At the PBE+D3 level, orthorhombic silica (Ima2, #46) (biaxially strained by +1% in the (001) plane) shows a volume per atom of 18.4 Å3/atom. Measurements on unstrained SiO2 (P3221) find a volume of 12.56 Å³/atom (diffraction). At the PBE level, rhombohedral ordered ScIn$_{0.5}$Ga$_{0.5}$O$_3$ (R3, #146) (biaxially strained by -2.25% in the (10-10) plane) (remark: doubtful) shows a hole effective mass (harmonic mean over directions) of 2.004 mₑ. According to PET-MAD-S 1.6+D3(BJ) (machine-learned potential), rhombohedral InAlO$_3$ (R3c, #161) (biaxially strained by +1.5% in the (11-20) plane) has a volume per atom of 10.3 Å3/atom. At the PBE level, trigonal Al$_3$SbAs$_2$ (P3m1, #156) (+4.5% shear, axes [11-20] and [1-100]) shows a nearest-neighbor distance averaged over all atoms of 2.509 Å, a minimum first-shell coordination distance d$_{min}$ of Al of 2.483 Å and a maximum first-shell Al–neighbour separation r$_{max}$ of 2.684 Å. At the PBE+D3(BJ) level, monoclinic Hf$_2$TaS$_5$Se (Cm, #8) (biaxially strained by -1.5% in the (001) plane) shows a density of states within about 0.2 eV of the Fermi energy of 0.285 states/eV per atom, a total energy per atom referenced to zero strain of 3.578 meV per atom and an average in-plane stress (tensile positive) of -1.819 GPa. According to PBE, orthorhombic ordered Ba$_{0.5}$Sr$_{0.5}$ZrO$_3$ (Pmm2, #25) (biaxially strained by +0.75% in the (001) plane) has a calculated minimum direct band gap of 3.471 eV. According to PW91, hexagonal HfSiC$_2$ (P6$_3$mc, #186) has a hole effective mass (harmonic mean over directions) of 0.411 mₑ. At the PBE level, Hg2SSe (R-3m) (on the lattice of Pb2SSe) shows a nearest-neighbor distance averaged over all atoms of 3.038 Å and a mean distance between the mercury site and the 6 closest atoms of 3.056 Å. At the PBEsol level, a two-dimensional structure of tungsten diselenide (both in-plane lattice constants changed by -0.5%) shows a conduction-band effective mass of 0.56 mₑ. According to PBEsol, trigonal BaSr$_2$Ti$_3$O$_9$ (P-3m1, #164) (biaxially strained by +2.25% in the (0001) plane) has a lowest zone-center optical phonon frequency (negative if imaginary) of -181.9 1/cm, an average high-frequency dielectric constant of 6.586 and an orientationally averaged refractive index in the long-wavelength limit of 2.566. At the PBEsol level, tetragonal ordered Hg$_{0.5}$Mg$_{0.5}$Se$_{0.5}$Te$_{0.5}$ (P4/mmm, #123) shows a density of states within about 0.2 eV of the Fermi energy of 0.269 states/eV per atom and an average band velocity magnitude at E$_F$ of 7.530 10⁵ m/s. At the LDA+U level, Sn2SbNbO6 (Amm2) shows a hole effective mass (harmonic mean over directions) of 0.598 mₑ. At the PBE level, Sr2AlTaO6 (P4/mmm) shows a ΔE$_f$ of -3.03 eV atom⁻¹. According to r2SCAN, orthorhombic Co$_2$PtNi (Cmmm, #65) has a density of states within about 0.2 eV of the Fermi energy of 0.753 states/eV per atom, an average band velocity magnitude at E$_F$ of 4.127 10⁵ m/s, a spin polarization near the Fermi level of -61.73 % and a largest local spin magnetic moment μ$_{spin}$ of 1.987 μB. At the PBE level, CaNi4Si (P6/mmm) shows a magnetic moment per atom of 0.00 μB/atom. According to r2SCAN, CsRbMn2F8 (P4/nmm) has a largest local spin magnetic moment μ$_{spin}$ of 3.780 μB. At the PBEsol level, monoclinic Na$_6$SiWO$_8$ (P2, #3) (biaxially strained by -1% in the (100) plane) shows a total energy per atom referenced to zero strain of 1.030 meV per atom and an average in-plane stress (tensile positive) of -1.433 GPa. According to r2SCAN, orthorhombic Ti$_2$W$_3$ (Fmmm, #69) (-2.25% biaxial (010) strain at constant perpendicular cell length) has a nearest-neighbor distance averaged over all atoms of 2.668 Å, a minimum first-shell coordination distance d$_{min}$ of W of 2.663 Å and a maximum first-shell W–neighbour separation r$_{max}$ of 2.737 Å. According to PBEsol, orthorhombic NaCoCl$_3$ (Cmcm, #63) (biaxially strained by +0.8% in the (001) plane) has a maximum first-shell Na–neighbour separation r$_{max}$ of 3.068 Å. At the r2SCAN level, monoclinic ordered PbGe$_{0.25}$Sn$_{0.75}$ (Cm, #8) shows a density of states within about 0.2 eV of the Fermi energy of 0.167 states/eV per atom. According to PBEsol, monoclinic AgCu$_7$O$_4$ (P2/m, #10) has a ΔE$_f$ of -0.38 eV atom⁻¹. According to PET-OMAD-S (machine-learned potential), LiAgIn2Se4 (I-4) has a bulk modulus of 40 GPa. According to PBEsol, TaOS (Pmn21) (at 6 GPa) has a density of states within about 0.2 eV of the Fermi energy of 0.520 states/eV per atom. According to rev-vdW-DF2, MnTiO2Br2 (Pmm2) (+2% biaxial strain in the (001) plane, other dimensions held) has a nearest-neighbor distance averaged over all atoms of 2.197 Å, a minimum first-shell coordination distance d$_{min}$ of O of 1.953 Å and a maximum first-shell O–neighbour separation r$_{max}$ of 2.124 Å. According to optB88-vdW, Bi3SbSeTe5 (Pm) has a calculated band gap of 0.27 eV. According to optB88-vdW, monoclinic ordered WS$_{0.25}$Se$_{1.5}$Te$_{0.25}$ (Cm, #8) (biaxially strained by -2.25% in the (100) plane) has a hole effective mass (harmonic mean over directions) of 1.107 mₑ. According to LAK, T′-Pr2CuO4 (I4/mmm) (at 10 GPa) has a magnetic moment per atom of 0.50 μB/atom. According to PBEsol, tetragonal indium antimonide (P4/mmm, #123) has a lattice parameter a of 3.060 Å, a lattice constant c of 5.997 Å, a ρ of 6.997 g/cm³, a nearest-neighbor distance averaged over all atoms of 2.998 Å, a minimum first-shell coordination distance d$_{min}$ of In of 2.998 Å and a maximum first-shell In–neighbour separation r$_{max}$ of 3.060 Å. Experiment gives InSb (cubic, F-43m) a density of 5.789 g/cm³ (single crystal, 298 K). According to HSE06@PBE, Ga3AlAs4 (Pmm2) (+2% uniaxial strain along [100]) has a calculated band gap of 1.39 eV. When Ga0.75Al0.25As (alloy, F-43m) is measured, the band gap is 1.81 eV (film, 300 K, direct, reflectivity). According to GFN1-xTB (tight binding), rhombohedral ordered CoGe$_{0.25}$Si$_{0.75}$ (R3, #146) (biaxially strained by +1% in the (10-10) plane) has a volume per atom of 11.7 Å3/atom. According to PBEsol, FeCo2NiB2 (Cm) (+1.2% shear strain between [010] and [100]) has a nearest-neighbor distance averaged over all atoms of 2.097 Å, a minimum first-shell coordination distance d$_{min}$ of B of 2.085 Å and a maximum first-shell B–neighbour separation r$_{max}$ of 2.138 Å. According to PBEsol, orthorhombic K$_4$CuCrS$_4$ (I222, #23) (biaxially strained by -1% in the (001) plane) has a magnetic moment per atom of 0.30 μB/atom.